- ordered PdGa0.5Al0.5 (P4/mmm, #123): r2SCAN magnetic moment 0.0 μB/atom
- InSiTe3 (R-3, #148): HSE06 calculated least direct gap 1.36 eV
- TaLaON2 (I2_12_12_1, #24): r2SCAN electronic permittivity 9.37, lowest optical vibration -90 cm⁻¹, highest vibration at Γ, with the longitudinal shift 975 cm⁻¹, largest principal refractive index 3.16, largest principal Born charge of Ta 9.78 e
- α-OsP4 (P21/c): r2SCAN formation energy -0.4 eV/atom
- CaLaRu4B4 (P4/mmm): r²SCAN+rVV10 field gradient Vzz at La -28.60 10²¹ V/m², asymmetry η of the gradient at La 0.00, frequency of ¹³⁹La's highest NQR line 30.52 MHz, quadrupole coupling of ¹³⁹La 142.44 MHz
- L11 AgSbTe2: HSE06 magnetic moment 0.0 μB/atom
- Pt-Cu-Al compound Pt4CuAl7 (P-43m, #215): r2SCAN density 8.43 g/cm³, energy above competing phases 105 meV/atom, cohesive energy 5.16 eV/atom, states at Fermi level 0.43 per eV per atom
- rubidium lithium titanium oxide RbLiTiO3 (Cmcm, #63): r2SCAN hole mass in the heaviest direction 5.98 mₑ, holes' distance to the next band at their edge 0.14 eV, electrons' least distance to the next band, among the states near their edge 0.79 eV, holes' least distance to the next band, among the states near their edge 0.00 eV
- spinel MgSc2Se4 (Fd-3m): r2SCAN formation energy -1.8 eV/atom
- Y-In-Al compound YInAl2 (P4/mmm, #123): PBE volume 21 Å³/atom
- potassium strontium copper phosphide KSrCu2P2 (P-3m1, #164): r2SCAN density 4.03 g/cm³, energy above competing phases 11 meV/atom, cohesive energy 3.55 eV/atom, states at Fermi level 0.21 per eV per atom
- SnIF (Pnma, #62): HSE06 calculated band gap 3.2 eV
- cadmium oxide CdO (Fm-3m, #225): r2SCAN formation energy -1.3 eV/atom [observed: formation enthalpy -259 kJ/mol (298 K)]
- lead aluminum oxide PbAl2O4 (Ama2, #40): r2SCAN density-of-states mass of the electrons 2.02 mₑ, electron mass in the lightest direction 0.68 mₑ, electron mass in the heaviest direction 5.72 mₑ, electrons' distance to the next band at their edge 1.33 eV, density-of-states mass of the holes 5.74 mₑ, hole mass in the lightest direction 1.47 mₑ
- Sc-Nb-Os compound ScNbOs2 (Fm-3m, #225), wavelength: 633, thickness: 10: r²SCAN, for the best-conducting or the mean polarisation energy of the lowest plasmon for the best-conducting or the mean polarisation 14.32 eV
- thallium cadmium oxide Tl2CdO2 (I4/mmm, #139): HSE06 calculated least direct gap 1.13 eV, density 8.17 g/cm³
- strontium lead iodide SrPb2I6 (P-31m, #162): HSE06 calculated band gap 3.5 eV
- TiScB2Cl2 (P3m1, #156), wavelength: 633, thickness: 10: PBEsol, for the best-conducting or the mean polarisation energy of the lowest plasmon for the best-conducting or the mean polarisation 21.32 eV, photon energy at which transitions between bands give an ε2 of 1 for the best-conducting or the mean polarisation 0.56 eV
- praseodymium palladium hydride PrPd2H2 (P6/mmm, #191): r2SCAN volume 14 Å³/atom
- Re2O6H (Amm2, #38): r2SCAN formation energy -1.6 eV/atom
- Tl5SbO4 (P2/m, #10): HSE06 with spin-orbit coupling band gap by HSE06 with spin-orbit coupling 0.00 eV, topological band gap by HSE06 0.00 eV
- ScPSO7 (P1, #1): r2SCAN strongest infrared line between 770 and 1250 cm⁻¹ 1139 cm⁻¹, share of the strongest infrared line between 770 and 1250 cm⁻¹ in the strength of all 17 %, strength of the strongest infrared line between 770 and 1250 cm⁻¹ 1635 km/mol per formula unit, strength per volume of all the infrared lines between 770 and 1250 cm⁻¹ 50.30 km/mol per Å³
- LiOCN (R3m, #160): r2SCAN volume 11 Å³/atom
- lutetium gallium zirconium fluoride Lu3GaZr2F20 (P1, #1): r2SCAN electronic permittivity 2.12, lowest optical vibration at Γ 34 cm⁻¹, highest vibration at Γ, with the longitudinal shift 624 cm⁻¹
- Hf-Al compound Hf2Al (I4/mcm, #140): r²SCAN+rVV10 density 10.59 g/cm³, energy above competing phases 41 meV/atom, cohesive energy 6.01 eV/atom, states at Fermi level 0.87 per eV per atom [observed: density 10.283 g/cm³ (X-ray)]
- AlNaSiO4 (Pca2_1, #29): r2SCAN electronic permittivity 2.33
- VSiAs (I4mm, #107): r2SCAN formation energy -0.3 eV/atom
- AlICl4 (C2/c, #15): r2SCAN density 2.78 g/cm³, energy above competing phases 39 meV/atom, cohesive energy 2.88 eV/atom
- Sr5(PO4)3F (P63/m): r2SCAN volume 14 Å³/atom [observed: volume 14.05 Å³/atom (diffraction)]
- Na2Zr(BO3)2 (R-3): HSE06, on the structure from r²SCAN electronic permittivity in HSE06 2.91
- hafnium molybdenum germanide Hf2MoGe2 (P4/mbm, #127), nonmagnetic calculation: r2SCAN calculated band gap 0.0 eV
- potassium lithium arsenide KLi2As (Pmmn, #59): HSE06 calculated band gap 1.4 eV